Calculated properties

formula & space group & case & measured & functional & remark & result \\
\hline
TaWSSe3 & P3m1 & Sc substituting for W (next to 6 Se), 1 in 6 & - & r2SCAN & - & average DOS within approximately ±0.4 eV of the Fermi level 0.450 states/eV per atom \\
Cu$_3$AsS$_4$ & No. 215 & Mo at the Cu position, 1-in-12 replacement & - & HISS & doubtful: a missing or small moment may come from starting with too little spin, or none & average DOS within approximately ±0.4 eV of the Fermi level 0.209 states/eV per atom \\
nickel monosilicide & No. 59 & Al at the Si position, Al doping level: 6.25% & - & r2SCAN & - & average DOS within approximately ±0.4 eV of the Fermi level 0.232 states/eV per atom \\
Ba$_3$Zn$_4$Ga$_2$ & No. 12 & - & - & HSE06 & - & average DOS within approximately ±0.4 eV of the Fermi level 0.718 states/eV per atom \\
TaPt$_7$ & No. 12 & neutral Ta-on-Pt antisite defect (next to 9 Pt and 3 Ta), 32-atom simulation cell & - & r2SCAN & - & average DOS within approximately ±0.4 eV of the Fermi level 0.630 states/eV per atom \\
YCo$_4$Al & No. 187 & - & YCo4Al (alloy, P6/mmm): ordered moment 1.5 μB (for Co, 2 K, powder neutron diffraction) & WC & - & average DOS within approximately ±0.4 eV of the Fermi level 1.131 states/eV per atom; degree of spin polarisation around E$_F$ -55.84 %; largest local magnetic moment (spin contribution) 1.355 μ_B \\
Ti3NiS6 & R-3 & Pt substituting for Ti (site 2 of 2), 8.33% Pt & - & PBEsol & - & average DOS within approximately ±0.4 eV of the Fermi level 0.495 states/eV per atom \\
δ′-Ti2N & I41/amd & - & - & r2SCAN+D3(BJ) & - & average DOS within approximately ±0.4 eV of the Fermi level 0.447 states/eV per atom \\
TaNb4Cu4Si4 & I4/m & neutral Si vacancy, 26-atom cell & - & LDA & - & average DOS within approximately ±0.4 eV of the Fermi level 0.457 states/eV per atom \\
CsCl-type RuSi & Pm-3m & Ti substituting for Si, 1 in 16 & - & PBEsol & - & average DOS within approximately ±0.4 eV of the Fermi level 0.170 states/eV per atom \\
Zr$_3$ZnIn$_2$ & No. 123 & - & - & r2SCAN & - & average DOS within approximately ±0.4 eV of the Fermi level 0.645 states/eV per atom \\
Ni$_2$AlO$_4$ & No. 141 & Co at the Al position, 1-in-4 replacement & - & r2SCAN & - & average DOS within approximately ±0.4 eV of the Fermi level 0.417 states/eV per atom; degree of spin polarisation around E$_F$ 88.65 %; total magnetic moment per cell 14 μ_B; largest local magnetic moment (spin contribution) 2.243 μ_B \\